DFT results

Crystal & Symmetry & Case & Theory & Remark & Theoretical Eg^dir [eV] & lab value \\
\hline
RuAs4 & P2_1/c, no. 14 & - & r2SCAN & - & 0.539 & - \\
rhombohedral BN & - & free-standing 2D crystal, N = 4 layers & HSE06@PBE & - & 5.650 & BN (hexagonal (h-BN), P63/mmc): smallest direct gap = 6.4 eV (film, 300 K, photocurrent spectroscopy) \\
Li2FCl(11-20) slab & P3m1, no. 156 & t_film = 7.1 Å & RPBE & - & 5.648 & - \\
LiC(100) slab & Immm, no. 71 & t_film = 9.1 Å & PBE & - & 3.398 & - \\
zinc blende GaAs(110) slab & F-43m, no. 216 & t_film = 10.0 Å & PBEsol+D3 & - & 1.000 & bulk GaAs (sphalerite, F-43m): band gap = 1.42 eV (298 K) \\
3R-MoS2 & R3m, no. 160 & free-standing 2D crystal, N = 3 layers & r2SCAN+rVV10 & - & 1.730 & - \\
Be2BiI & P3m1 & (11-20) surface, 10.3 Å film & HSE06+D3(BJ) & doubtful: the cells may differ in a second way, such as a distortion that only some of them made, so their differences needn't come from the stated change & 2.013 & - \\
HCdOCl(11-20) slab & P6_3mc, no. 186 & t_film = 7.3 Å & LDA & - & 2.842 & - \\
HfSn2Se6 & C2/m, no. 12 & free-standing 2D crystal, N = 2 layers & HSE06@PBE & - & 1.482 & - \\
2H-SiC & P6_3mc, no. 186 & - & HSEsol & - & 4.963 & SiC (cubic, F-43m): smallest direct gap = 6.0 eV (300 K) \\
SiO2 & - & (110) film, about 11 Å thick & PBE & - & 4.325 & - \\
hexagonal CdSe & - & - & HSE06+D3(BJ) & - & 1.511 & band gap = 1.7 eV (300 K) \\
InGaAsBi(11-20) slab & R3m, no. 160 & t_film = 13.2 Å & r2SCAN+D4 & - & 0.480 & - \\
InAl2AsSb2 & Cm & - & revTPSS & - & 0.737 & - \\
GaTe & R3m, no. 160 & free-standing 2D crystal, N = 2 layers & HSE06@PBE & - & 1.819 & GaTe (P63/mmc): smallest direct gap = 1.45 eV (film, optical transmission) \\
ordered Mg0.5Zn0.5F2(100) slab & P-42_1m, no. 113 & t_film = 9.5 Å & HSE06@PBE & - & 6.913 & - \\
Si2N2O & Cmc21 & - & LDA & - & 4.851 & - \\
LaTaO4 & Cmc21 & (010) surface, 15.0 Å film & PBE & - & 3.438 & - \\
InGaAlAs3 & Cm & (010) surface, 4.2 Å film & PBE+D3 & - & 1.875 & - \\
Al2CS(11-20) slab & P3m1, no. 156 & t_film = 3.4 Å & PBE & - & 2.182 & - \\
CdHgZnS3(11-20) slab & P3m1, no. 156 & t_film = 8.2 Å & LDA & - & 1.312 & - \\
Mg2ZnO3 & - & thin film exposing the (10-10) face, parent-cubic {211} orientation, thickness of about 10 Å, with replacement of the outermost magnesium by calcium & HSE06@PBE & - & 2.128 & - \\
ordered Zn0.5Hg0.5Te(11-20) slab & R3m, no. 160 & t_film = 11.3 Å & HSE06 & - & 1.526 & - \\
zinc-blende GaP & F-43m & (110) surface, 7.8 Å film & PBE & - & 1.865 & bulk GaP (F-43m): smallest direct gap = 2.76 eV (300 K) \\